Nb2Pt9Ga (space group P4/mmm, no. 123)
functional: r²SCAN
average volume per atom: 15.5 Å^3/atom

Mn2Pd3Pt2 (space group C2/m, no. 12)
functional: r²SCAN
intraband plasma frequency: 2.82 eV
rms Fermi velocity ⟨v_F²⟩^(1/2): 2.31 ×10⁵ m/s
resistivity–mean free path product (ρλ): 18.0 ×10⁻¹⁶ Ω m²
minimum plasma frequency: 2.43 eV
max. plasma freq.: 3.28 eV
ρ × λ (best axis): 14.0 ×10⁻¹⁶ Ω m²

Cs2BaSrF6 (space group P21/c)
functional: r²SCAN
electron effective mass: 0.49 m_0

La2ZnSn (space group P4/mmm)
functional: r²SCAN
N(E_F): 0.60 per eV per atom

C12H10Br2CdN4S4 (space group P21212, no. 18)
functional: HSE06
computed minimum direct band gap: 3.52 eV
computed fundamental gap including spin–orbit effects: 3.34 eV

SmCdTl (space group P63/mmc)
functional: r²SCAN
Sm 5d PDOS per atom integrated over occupied states: 2.3
centre of gravity of the occupied Sm 5d states with respect to the Fermi energy: -1.81 eV
Cd 4d PDOS per atom integrated over occupied states: 9.9
centre of gravity of the occupied Cd 4d states with respect to the Fermi energy: -9.18 eV
Tl 6s PDOS per atom integrated over occupied states: 1.4
centre of gravity of the occupied Tl 6s states with respect to the Fermi energy: -7.02 eV

Ba2BiAlS5 (space group Pnma, no. 62)
functional: r²SCAN+rVV10
pressure coefficient of the band gap dE_g/dP: -14.4 meV/GPa
computed band gap volume deformation potential: 0.49 eV
computed dE_g^dir/d ln V: 0.78 eV
bulk modulus B: 34.2 GPa

AgIr2S4 (space group Fd-3m, no. 227), 193Ir Mössbauer spectrum
functional: r²SCAN
chemical isomer shift of Ir relative to iridium metal: -0.33 mm/s

Fe3Ni6Zn (space group P21/m)
functional: r²SCAN
Fe 3d PDOS per atom integrated over occupied states: 6.7
centre of gravity of the occupied Fe 3d states with respect to the Fermi energy: -3.20 eV
Ni 3d PDOS per atom integrated over occupied states: 8.9
centre of gravity of the occupied Ni 3d states with respect to the Fermi energy: -2.23 eV
Zn 3d PDOS per atom integrated over occupied states: 10
centre of gravity of the occupied Zn 3d states with respect to the Fermi energy: -7.48 eV

Sr2Ca2As2O (space group I4/mmm)
functional: r²SCAN+rVV10
VB1–VB2 splitting: 0.00 eV

Mg8Ir2Ag (space group C2/m, no. 12)
functional: r²SCAN
abs. cross section per particle volume (small sphere in water, 400–700 nm): 17 μm²/μm³
abs. cross section per particle volume (small sphere in water, 700–1350 nm): 5.0 μm²/μm³

La4GeTeS2 (space group P2/m, no. 10)
functional: r²SCAN+rVV10
average volume per atom: 28.7 Å^3/atom

Ba2GeSb2 (space group C2/m, no. 12)
functional: r²SCAN+rVV10
lightness (L*): 71
colour parameter a*: 0.00
b* coordinate in CIELAB colour space: 1
colour coordinate C* (CIELAB): 1

PbAcCu2F8 (space group I-4, no. 82)
functional: r²SCAN+U
magnetization M: 0.08 μ_B/atom

Ca2TiMoO6 (space group P21/c, no. 14)
functional: r²SCAN+U
magnetization M: 0.00 μ_B/atom

antiperovskite Mn3SnN
functional: r²SCAN
largest spin magnetic moment in an atom-centered sphere: 3.17 Bohr magnetons
measured: ordered moment 2.5 μB (powder, for Mn, 250 K, neutron diffraction)

RbCeIn2Cl6 (space group R3, no. 146)
functional: r²SCAN+U
depth of the other spin channel's band edge below the valence band maximum: 0.67 eV
energy separation between the spin-up and spin-down conduction band minima: 0.82 eV

K2GeSi6O15 (space group Cc, no. 9)
functional: r²SCAN
average volume per atom: 13.3 Å^3/atom
measured: volume 13.29 Å³/atom (diffraction)

Sc2HfIr9 (space group P4/mmm, no. 123)
functional: r²SCAN
formation enthalpy: -0.71 eV per atom

Ba3NiRu2O9 (space group P-3m1, no. 164)
functional: r²SCAN+U shifted to the HSE06 gap
long-wavelength limit of the optical refractive index n_∞: 2.54
ε_∞: 6.47
index of refraction at 589 nm: 2.81
Δn(λ → ∞): 0.004
birefringence value (Δn) at λ = 589 nm: 0.005
threshold energy for direct absorption of 1 per micrometer: 2.65 eV

NbPt9Al2 (space group P4/mmm, no. 123)
functional: r²SCAN
formation enthalpy: -0.74 eV per atom

MgCdCr4Se8 (space group F-43m, no. 216)
functional: r²SCAN shifted to the HSE06 gap
direct contribution to the absorption coefficient at 589 nm: 2.9 per μm
ideal PCE at 0.5 μm absorber thickness (direct transitions only): 14.6 %

LaCoSi2 (space group R-3m, no. 166)
functional: r²SCAN
imaginary part of the dielectric constant due to interband transitions at 0.5 eV: 63
imaginary part of the dielectric constant due to interband transitions at 0.75 eV: 34
imaginary part of the dielectric constant due to interband transitions at 1 eV: 23
imaginary part of the dielectric constant due to interband transitions at 1.25 eV: 16
imaginary part of the dielectric constant due to interband transitions at 1.5 eV: 12
imaginary part of the dielectric constant due to interband transitions at 2 eV: 12

Sr12Mn6O23 (space group P-1, no. 2)
functional: r²SCAN+U shifted to the HSE06 gap
principal index of refraction at λ = 589 nm with vibration direction 44° from c: 2.30
refractive index along the a axis at 589 nm: 2.39
principal index of refraction at λ = 589 nm with vibration direction 47° from c: 2.40

RhVTe4 (space group Cm, no. 8)
functional: r²SCAN+rVV10
N_4d(E_F) of Rh in states/(eV·Rh atom): 0.25
N_3d(E_F) of V in states/(eV·V atom): 1.18
N_5s(E_F) of Te in states/(eV·Te atom): 0.011
N_5p(E_F) of Te in states/(eV·Te atom): 0.35

LiH2I (space group Cmcm, no. 63)
functional: r²SCAN+rVV10
formation enthalpy: -0.66 eV per atom

AuS2O6F2 (space group P-1, no. 2)
functional: r²SCAN+rVV10
elastic stiffness C24: -7.1 GPa
elastic stiffness C25: -3.2 GPa
elastic stiffness C26: 1.6 GPa
elastic stiffness C34: 1.9 GPa
elastic stiffness C35: -0.1 GPa
elastic stiffness C36: 4.0 GPa

Zr4RhSi (space group I422, no. 97)
functional: r²SCAN
average Zr Bader charge: 0.86 e
average Rh Bader charge: -1.81 e
average Si Bader charge: -1.61 e

Tm6UO12 (space group R-3, no. 148)
functional: r²SCAN shifted to the HSE06 gap
long-wavelength limit of the optical refractive index n_∞: 1.96
ε_∞: 3.83
index of refraction at 589 nm: 1.99
Δn(λ → ∞): 0.048
birefringence value (Δn) at λ = 589 nm: 0.051
constringence: 38

Nb2AuC (space group R3m, no. 160)
functional: r²SCAN
compression modulus: 201 GPa

SrCa2Ag2 (space group I4/mmm, no. 139)
functional: r²SCAN
imaginary part of the dielectric constant due to interband transitions at 0.5 eV: 54
imaginary part of the dielectric constant due to interband transitions at 0.75 eV: 40
imaginary part of the dielectric constant due to interband transitions at 1 eV: 33
imaginary part of the dielectric constant due to interband transitions at 1.25 eV: 25
imaginary part of the dielectric constant due to interband transitions at 1.5 eV: 18
imaginary part of the dielectric constant due to interband transitions at 2 eV: 5.9

C11H13Cl2N3O8 (space group P21, no. 4)
functional: r²SCAN+rVV10 shifted to the HSE06 gap
threshold energy for direct absorption of 1 per micrometer: 3.76 eV
computed blueshift of the absorption onset from the bandgap: 0.12 eV
threshold energy for direct absorption of 10 per micrometer: 4.27 eV
direct contribution to the absorption coefficient at 589 nm: 0.00 per μm
ideal PCE at 0.5 μm absorber thickness (direct transitions only): 0.3 %